formula, space group, system, theory, remark, highest phonon wavenumber at q = 0 (without LO–TO splitting) [1/cm], experiment
Ti2CuSn, P4/mmm, -, AM05, without LO-TO splitting, 306, -
MgCeSn, I4/mmm, "+3% biaxial strain in the (100) plane, other dimensions held", GGA-PBEsol, without LO-TO splitting, 223, -
RhNiHg2, P4/mmm, -, HSE, without LO-TO splitting, 196, -
ZrTiW, Imma, -, EAM (force field), doubtful: it relaxed to a cell whose proportions differ from the given one's by over 8%; without LO-TO splitting, 404, -
Mg2ScNbO6, C2/m, -, GGA-PBEsol, without LO-TO splitting, 793, -
CrZnAl2, I-4m2, -, HSE, "doubtful: a missing or small moment may come from starting with too little spin, or none; without LO-TO splitting", 352, -
IrSnSe4, C2/m, (100) in-plane biaxial strain of -1.6%, rVV10, without LO-TO splitting, 204, -
Ta5W, P-3m1, at 8 GPa, SevenNet-l3i5 (machine-learned potential), without LO-TO splitting, 190, -
MgCdSnS3, P3m1, +1% biaxial (11-20) strain at constant perpendicular cell length, PET-OMat-S (machine-learned potential), without LO-TO splitting, 272, -
B1 BaSe, -, -, GGA-PBEsol, without LO-TO splitting, 108, highest zone-centre phonon 100 cm⁻¹ (infrared reflection TO mode)
CdAsS2Br, C2/m, -, PET-OMat-S+D3(BJ) (machine-learned potential), without LO-TO splitting, 348, -
CaIn2GaAl, I-4m2, -, GGA-PBEsol, without LO-TO splitting, 234, -
BeCN2, I-42d, -, GGA-PBEsol, without LO-TO splitting, 2167, -
MgPtIn, I4mm, -, GGA-PBEsol, without LO-TO splitting, 294, -
LaPtGe3, I4mm, -, r²SCAN, without LO-TO splitting, 232, -
Ca2SbBr, P4/mmm, -, MACE-MPA-0 (machine-learned potential), without LO-TO splitting, 185, -